Computed values

At the r²SCAN level, a (3 1 1)-oriented half-Heusler LiAuSb surface shows a surface formation energy of 0.7 J m⁻².
At the HSE06 level, As2S3 in R-3m, #166 shows a calculated minimum direct band gap of 1.28 eV. Experiment gives As2S3 (phase not stated) a smallest direct gap of 2.8 eV (single crystal, absorption).
At the r²SCAN level, CaY2S3 in C2/m shows a difference in reflectivity between polarization directions at a wavelength of 633 nm of 10 points, an avg. imaginary dielectric constant from band-to-band transitions (800–2500 nm) of 15.7, a ⟨σ_abs⟩/V over the 700–1350 nm band for a small sphere in H₂O of 7.6 μm² per μm³ and a ⟨σ_abs⟩/V over the 400–700 nm band for a small sphere in H₂O of 47.4 μm² per μm³.
At the PBE0 level, SrAl4SnTe8 in C2, #5 shows a net spin moment of 0.0 Bohr magnetons per atom.
According to strained cells' levels (r2SCAN, without spin-orbit coupling), Ag2MgGeTe4 in Pc, #7 has a hole deformation potential Ξ_h of 1.8 eV.
According to vdW-DF-cx, IrTe2 in P2/m has a calculated E_gap of 0.0 eV. In experiments on IrTe2 (C2/m), the band gap is 0 eV (a metal, no gap).
According to r2SCAN, for the best-conducting or the mean polarisation, Ba4SrO4 in I4mm, #107 (remark: above a zero of ε1 at 0.82 eV that is too damped to count) has an energy of the first plasmon for the polarisation of highest conductivity or averaged over polarisations of 2.12 eV.
According to Ziman's formula (on r2SCAN's electron-phonon coupling, with PBEsol's spin-orbit correction), AcMg2Ag4 in I4/mmm, #139 (spin-orbit: if heavy) has a r2SCAN phonon-limited temperature coefficient of resistivity α at 300 K with any correction for spin-orbit coupling of 0.347 % per K.